Calculated properties

* trigonal Al2Ti4CN [P-31m, trigonal], pressure: 20 GPa: PBEsol computed VBM–CBM gap 0.00 eV
* tetragonal AuUSb2 [P4/nmm, tetragonal]: SOGGA computed VBM–CBM gap 0.00 eV
* gamma-selenious anhydride [Pmc21, orthorhombic]: HSE06+D3(BJ) computed VBM–CBM gap 5.08 eV
* orthorhombic Ti4N3 [Cmmm, orthorhombic]: HSE06 computed VBM–CBM gap 0.00 eV
* monoclinic CoCuMo [P21/m, monoclinic]: HSEsol computed VBM–CBM gap 0.00 eV
* tetragonal Pt3CoLa2Ge4 [P-4m2, tetragonal], AFM, alternating (100) planes: r2SCAN computed VBM–CBM gap 0.00 eV
* monoclinic Bi2AsSe2 [C2/m, monoclinic]: LC-ωPBE computed VBM–CBM gap 4.11 eV
* orthorhombic AuAg2Pt3Mg6Ba3 [Fmm2, orthorhombic], +1.5% (010) biaxial strain: HSE06 computed VBM–CBM gap 0.00 eV
* triclinic C52H46O4 [P-1, triclinic], pressure: 3 GPa: SG4 computed VBM–CBM gap 1.70 eV
* tetragonal AlCa3O4F [I4/mcm, tetragonal]: PBEsol computed VBM–CBM gap 4.76 eV
* Co4CuAl5 [P4/mmm]: optB86b-vdW computed VBM–CBM gap 0.00 eV
* BaCaRuBO6 [F-43m]: rVV10 (remark: not the ground state) computed VBM–CBM gap 0.00 eV
* β-tellurium(IV) oxide: PBEsol+D3(BJ) computed VBM–CBM gap 2.24 eV; vs measured: optical gap = 3.7 eV (optical absorption)
* trigonal Sn6SSe3Te2 [P3m1, trigonal]: HSE06 computed VBM–CBM gap 0.32 eV
* monoclinic AlMgCsP2 [C2/m, monoclinic]: HSE06 computed VBM–CBM gap 2.32 eV
* tetragonal RhPrSi [P4/nmm, tetragonal]: PBEsol computed VBM–CBM gap 0.00 eV
* trigonal Ga8P4As3Sb [P3m1, trigonal], -1% [11-20] uniaxial strain: PBEsol computed VBM–CBM gap 0.00 eV
* monoclinic Zn2K2STeSe [Cm, monoclinic], constrained to the K2Cd2STeSe lattice: PBEsol computed VBM–CBM gap 1.40 eV
* tetragonal NbSr2AlO6 [P4/mmm, tetragonal], P4/mmm atomic arrangement with 33% mixed pairs: r²SCAN+rVV10 computed VBM–CBM gap 0.79 eV
* orthorhombic Co2PtGeSi2 [Amm2, orthorhombic]: PBEsol computed VBM–CBM gap 0.00 eV
* triclinic C16H30Si2 [P-1, triclinic], pressure: 0.5 GPa: PBEsol computed VBM–CBM gap 3.58 eV
* tetragonal Al2NiTi [P4/mmm, tetragonal]: PBEsol computed VBM–CBM gap 0.00 eV
* monoclinic Ni2Zr3HfGe2Si2 [Cm, monoclinic], -3% (010) biaxial strain: BEEF-vdW computed VBM–CBM gap 0.00 eV
* RhGe4 [P3121]: r²SCAN+rVV10 computed VBM–CBM gap 0.00 eV; vs measured: band gap = 0 eV (hexagonal, a metal, no gap)